DFT results

* Ge2C3 (R-3m), at 3 GPa: r2SCAN meta-GGA density of states within about 0.2 eV of the Fermi level 0.157 states/eV per atom
* CuZnS2 (P3m1), +3% biaxial strain in the (0001) plane: DFT (PBE) volume 19.8 Å³ per atom
* BaPb3Al2Bi2O12 (I4mm), on the lattice of BaPb3Al2Nb2O12: r2SCAN meta-GGA mean distance to the nearest neighbour 2.076 Å, mean distance from the Bi site to its 6 nearest neighbours 2.018 Å
* Ge3SiO8 (P2/m), +1% biaxial strain in the (100) plane: DFT-LDA mean electron mass 0.29 electron masses
* Na4BaN2 (I41/amd), at 4 GPa: DFT (PBE) calculated band gap 0.00 eV
* h-tungsten trioxide (P6/mmm): SevenNet-0 (machine-learned potential) volume 15.7 Å³ per atom [experimental value: volume 14.99 Å³/atom (diffraction)]
* Os2CdZn4Ga (R-3m): RPBE energy of formation 0.30 eV per atom
* Li2BiSbO6 (P4/m), at 9 GPa: DFT (PBE) (remark: doubtful: the gap is so narrow that the bands may be inverted) mean electron mass 0.23 electron masses
* Ga4AlP5 (I-4m2): DFT-LDA calculated smallest direct gap 1.414 eV
* Mg2PCl (R3m): HSE06@PBE calculated band gap 1.03 eV
* TiWN (Cm), -1.5% biaxial strain in the (001) plane: AM05 density of states within about 0.2 eV of the Fermi level 0.357 states/eV per atom, energy relative to the unstrained cell 8.382 meV/atom, mean in-plane stress, positive in tension -7.719 GPa
* PtPdSi (F-43m): DFT (PBE) bulk modulus 184 GPa
* TaPbSe2 (P-6m2), -1% uniaxial strain along [11-20]: DFT (PBE) (remark: doubtful) energy relative to the unstrained cell 0.788 meV/atom
* BaMoP2O8 (C2/m): r2SCAN+rVV10 net moment 0.17 μB per atom
* TiMo (Pm-3m): r2SCAN meta-GGA energy of formation -0.01 eV per atom
* Sr2HfGeO6 (Fm-3m): DFT (PBE) (remark: without LO-TO splitting) top optical phonon 819 cm⁻¹
* SrAl2ZrO6 (I-42m): DFT (PBE) hole mass (harmonic mean over directions) 1.016 m_e
* W3MoGeSi7 (Cm), +2.4% biaxial strain in the (001) plane: DFT (PBEsol) density of states within about 0.4 eV of the Fermi level 0.154 states/eV per atom, energy relative to the unstrained cell 23.81 meV/atom, mean in-plane stress, positive in tension 11.23 GPa
* LuAuGe (P63mc), +1.5% uniaxial strain along [11-20]: AM05 volume 19.7 Å³ per atom [experimental value: unstrained LuAuGe (P63mc): volume 19.68 Å³/atom (diffraction)]
* ZnSnO2 (P4/nmm): DFT-LDA (remark: doubtful: it includes the strain energy of another functional's geometry) energy of formation -1.43 eV per atom
* platinum ditelluride (PtTe2) (P-3m1), at 3 GPa: PBE+D3(BJ) change in volume -3.664 %
* AuCuSn2 (P3m1), -1.2% biaxial strain in the (0001) plane: r2SCAN+D3(BJ) density of states within about 0.4 eV of the Fermi level 0.312 states/eV per atom
* WMoSe4 (P-6m2), +1.6% biaxial strain in the (0001) plane, other dimensions held: DFT-LDA mean electron mass 0.53 electron masses
* ZrSSe, isolated sheet, +1.5% biaxial strain in its plane: optB88-vdW ionization potential 6.18 eV
* CaPbTi2O6 (P4mm): GLLB-SC hole mass (harmonic mean over directions) 0.936 m_e
* Pb2TeS (R-3m): PET-OMat-S (machine-learned potential) lowest optical phonon at the zone centre (negative if imaginary) 19.51 cm⁻¹
* Na6LiAgS4 (C2/m), -1% biaxial strain in the (010) plane: DFT (PBEsol) longest distance from Na to its first shell of neighbours 3.525 Å, strain normal to the (010) plane 0.972 %
* gaspéite (nickel carbonate): PBE+U largest spin moment on one atom 1.822 μB [experimental value: ordered moment 1.9 μB (for Ni, at 4.5 K, by neutron diffraction, on a powder)]
* Al2GaN3 (P3m1): DFT (PBEsol) calculated smallest direct gap 3.064 eV [experimental value: Al2GaN3 (alloy, P63mc): band gap 4.87 eV (film, optical transmittance and reflectance)]
* AlBP2 (P-3m1), at 0.5 GPa: DFT-LDA density of states within about 0.2 eV of the Fermi level 0.297 states/eV per atom
* Ta2Nb2CN3 (P3m1), +1.5% biaxial strain in the (0001) plane: DFT (PBE) volume 11.1 Å³ per atom
* BaCaTi2O6 (P4/mmm), +1% uniaxial strain along [110]: rVV10 mean electron mass 0.61 electron masses